## LaScPt2Ge2 (lanthanum scandium platinum germanide) (P-3m1, no. 164), (11-20) face, slab thickness = 8.7 Å
BEEF-vdW results
work function φ: 4.3 eV

## SrCaAg intermetallic (C2/m, no. 12), (010) face, slab thickness = 8.7 Å
r2SCAN results
mean distance to the closest neighbouring atom: 3.076 Å
z_max − z_min of the slab's atomic positions: 6.510 Å
separation of the closest pair of atoms: 2.915 Å

## Na3Ba3PBi2 (P31m, no. 157)
DD-r2SCANH results
calculated max. energy gap near EF: 1.327 eV
calculated E_LUMO − E_HOMO: 1.327 eV

## BaSrS2O8 (P-3m1, no. 164), chlorine replacing oxygen (1-fold site), 1-in-24 replacement
r2SCAN+D4 results
substitution energy E_sub: 2.7 eV

## Sr2Ag3AlSn4 intermetallic (P-4m2, no. 115), neutral silver antisite on the tin site (site 1 of 3), 30-atom supercell, referenced to the pure elements
HSE06 results
remark: doubtful: it includes the strain energy of another functional's geometry
formation enthalpy: 0.4 eV

## Cs2ZrCl6 (Fm-3m), (111) surface, 12.0 Å film
HSE06 results
calculated band gap: 5.2 eV
expt.: Cs2ZrCl6 (Fm-3m): optical gap = 4.77 eV (nanostructure, UV-visible absorption onset)

## Sc4IrAg3 intermetallic (R-3m, no. 166), neutral silver vacancy (next to 3 Ag, 3 Ir and 8 Sc), 32-atom supercell, referenced to the pure elements
LAK results
remark: doubtful: it includes the strain energy of another functional's geometry
formation enthalpy: 0.4 eV

## Gd3InO6 (gadolinium indium oxide) (R-3, no. 148), thallium replacing indium (site 2 of 2), 1-in-4 replacement
PBEsol results
calculated max. energy gap near EF: 2.412 eV
calculated E_LUMO − E_HOMO: 2.412 eV

## Au3Ag intermetallic (Cmmm, no. 65), lithium replacing silver, 1-in-8 replacement
LDA results
remark: doubtful: it includes the strain energy of another functional's geometry
substitution energy E_sub: -1.1 eV

## LiLa2TaO6 (R-3)
mBEEF results
remark: doubtful: it includes the strain energy of another functional's geometry
enthalpy of formation: -3.4 eV/atom

## NiSe2V2O10 (P-1, no. 2), neutral nickel antisite on the selenium site, 30-atom supercell
HSE06 results
calculated max. energy gap near EF: 1.322 eV
calculated E_LUMO − E_HOMO: 1.322 eV
net magnetic moment of the simulation cell (spin only): 4 μ_B
maximum site-projected spin moment: 1.715 μ_B

## BaCe2ZnS5 (I4/mcm)
B3LYP results
remark: doubtful
calculated max. energy gap near EF: 1.990 eV